Simulation summary

DFT (PBE) gives YB6 (Pm-3m) a volume of 9.8 Å³ per atom.
G₀W₀@r²SCAN predicts that calcite-type GaBO3 (R-3c) (on the r2SCAN structure) has a calculated E_gap of 7.31 eV.
BLYP gives rock salt europium telluride a calculated E_gap of 0.00 eV. Experiment gives it an optical gap of 2.0 eV (NaCl structure, 300 K, absorption edge, optical absorption).
r²SCAN+D3 predicts that marcasite-type iron diselenide has a lattice parameter a of 4.758 Å, a b lattice parameter of 5.731 Å and a c-axis length of 3.564 Å. When it is measured, a = 4.783, b = 5.777, c = 3.579 Å (50 K, diffraction, on the paper's own axes).
BLYP predicts that BaCuSF (barium copper sulfur fluoride) (P4/nmm) has a volume of 20.6 Å³ per atom.
RPA predicts that Heusler Pd2ZrAl (Fm-3m) (on the r2SCAN structure) (remark: from hcp Zr) has a formation energy of -0.83 eV atom⁻¹.
BLYP gives Mo3Ni2O8 (P6_3mc) a spin contribution to the Ni magnetic moment of 1.48 μ_B. In experiments on it, the ordered moment is 1.47 μB (hexagonal, polar honeycomb M2Mo3O8 type, single crystal, for Ni, 2 K, single-crystal neutron diffraction).
PBE0 gives Na2B8O13 (disodium octaborate) (P2_1/c) a formation energy of -2.50 eV atom⁻¹. Measurements on Na2B8O13 (P21/c) find a formation enthalpy of -5902.8 kJ/mol, or -2.6599 eV/atom (298 K).